Simulation summary

Experiment gives BaCa2MgSi2O8 (P-3) a volume of 12.38 Å³/atom (diffraction). When BaCa2MgSi2O8 in P-3m1 is calculated with DFT-r2SCAN, the mean atomic volume is 12.4 Å3/atom.
When TiNbCo₆ in Fm3̄m is calculated with PET-OMat-S (machine-learned potential), the softest optical mode frequency at q = 0 (negative if unstable) is 114.7 cm-1.
We ran DFT-r2SCAN on GaAl₅P₅Sb in P3m1 and found that its mean atomic volume is 21.8 Å3/atom.
We ran HISS on Ni₃InSnS₂ in R3̄m (-1.5% biaxial strain in the (0001) plane) and found that its mean atomic volume is 15.5 Å3/atom.
When YAlN₂ in C2/m is calculated with DFT-PBEsol, the CBM effective mass is 0.32 m_0.
We ran DFT-PBEsol on Cs4Sn2Cl4IBr3 in Amm2 and found that its formation energy from the elements is -1.58 eV per atom.
We ran DFT-PBEsol on Ca2MgNi4Al3 in P-4m2 and found that its formation energy from the elements is -0.32 eV per atom.
When Ca₂ZnS₃ in P3̄m1 is calculated with DFT-PBEsol, the directional harmonic mean hole mass ⟨1/mh*⟩⁻¹ is 0.525 m_0, the polycrystalline shear modulus in the Voigt-Reuss-Hill approximation is 25.54 GPa, the VRH Young's modulus is 68.45 GPa, the elastic constant C11 is 105.4 GPa and the elastic constant C12 is 62.79 GPa.
We ran DFT-HSE06 on Rb₂MgIBr₃ in Immm (at 1.5 GPa) and found that its computed smallest valence-to-conduction band gap at the same k-point is 4.919 eV.
When Cu₂InSn in Pmc2₁ is calculated with DFT-r2SCAN, the formation energy from the elements is 0.05 eV per atom.
When Mn₄FeCo₃ in Pmmm is calculated with SevenNet-l3i5 (machine-learned potential), the mean atomic volume is 10.8 Å3/atom.
When C2H4N4 in P21/c is calculated with r2SCAN+D3(BJ) (remark: without LO-TO splitting), the highest phonon wavenumber at q = 0 (without LO–TO splitting) is 3340 cm-1.
We ran DFT-r2SCAN on Sc₅In₃ in Cmmm and found that its DOS within ~0.2 eV of EF is 1.145 states/eV per atom.
When Na₂SnCl₆ in Fm3̄m is calculated with WC, the computed smallest valence-to-conduction band gap at the same k-point is 1.786 eV.
We ran DFT-r2SCAN on Ti₂TaV₃C₄ in P3̄m1 (at 8 GPa) and found that its mean atomic volume is 11.2 Å3/atom.
When HfCuSiAs in P4/nmm (+2.25% shear strain between [001] and [100]) is calculated with DFT-HSE06, the computed E_gap is 0.00 eV.
We ran DFT-r2SCAN on In₂Al₂PSb₃ in R3m (on the lattice of In2Ga2PSb3) and found that its ⟨dNN⟩ is 2.625 Å and its avg. NN distance at the Al site (4 neighbors) is 2.637 Å.
When Sr₂PtAuGa₁₂ in I4/mmm (+2% biaxial strain in the (100) plane) is calculated with PET-OMat-S (machine-learned potential), the E(ε) − E(0) is 3.821 meV per atom and the average in-plane stress (σxx + σyy)/2 (tensile > 0) is 1.519 GPa.
When ScTaPt₄Ga₂ in P6̄m2 (at 9 GPa) is calculated with DFT-r2SCAN, the DOS within ~0.2 eV of EF is 0.403 states/eV per atom.
We ran DFT-HSE06 on NaLiZrF₆ in P312 (remark: doubtful: it includes the strain energy of another functional's geometry) and found that its formation energy from the elements is -3.55 eV per atom.
When Ta₅Mn₄Co in P4/mmm is calculated with HLE17, the DOS within ~0.2 eV of EF is 0.893 states/eV per atom, the electron spin polarization in an energy window around EF is 16.23 % and the largest on-site spin moment is 2.497 μ_B.
When Pt₆GeSi₂ in Fmmm (+1.6% biaxial strain in the (001) plane) is calculated with WC, the DOS within ~0.2 eV of EF is 0.265 states/eV per atom.
Experiment gives MoTe2 (P63/mmc) a smallest direct gap of 1.06 eV (roughly, as the A exciton's energy, at an unstated temperature, by spectroscopic ellipsometry, on exfoliated multilayer flakes). When 2H-MoTe₂ in P6₃/mmc is calculated with r2SCAN0, the computed smallest valence-to-conduction band gap at the same k-point is 2.212 eV.
When MoRuIrO₆ in P3m1 is calculated with DFT (LDA), the DOS within ~0.2 eV of EF is 0.364 states/eV per atom, the electron spin polarization in an energy window around EF is -24.60 % and the largest on-site spin moment is 1.529 μ_B.
We ran DFT-r2SCAN on Cu2SnZnO4 in P2/m (at 16 GPa) and found that its mean atomic volume is 11.3 Å3/atom.
We ran DFT-r2SCAN on PtGe₃Ni₂Si₃ in Amm2 (at 16 GPa) and found that its maximum first-shell Ni–neighbour separation r_max is 2.738 Å and its relative volume variation is -11.28 %.
When Fe₂CoMn₃ in P2/m (at 4 GPa) is calculated with v2-sregTM, the magnetic moment is 0.00 μB/atom.
We ran r2SCAN+SOC on CsCl-type CoSi in Pm-3m (-1.5% biaxial strain in the (001) plane) and found that its computed E_gap is 0.00 eV.
We ran DFT-PBEsol on ThTlAuSe₃ in Cmcm and found that its mean atomic volume is 26.7 Å3/atom.
When CaLaSn4 in F-43m is calculated with DFT-r2SCAN (remark: doubtful), the DOS within ~0.2 eV of EF is 0.644 states/eV per atom.
We ran DFT-HSE06 on Zr₅FeZn₄ in P4/mmm and found that its DOS within ~0.2 eV of EF is 0.308 states/eV per atom, its electron spin polarization in an energy window around EF is 5.13 % and its largest on-site spin moment is 2.097 μ_B.
Experimentally, unstrained SrNb2O6 (P21/c) has a volume of 13.18 Å³/atom (diffraction). We ran DFT-r2SCAN on SrNb₂O₆ in P3̄1m (-2.4% biaxial strain in the (0001) plane) and found that its mean atomic volume is 14.1 Å3/atom.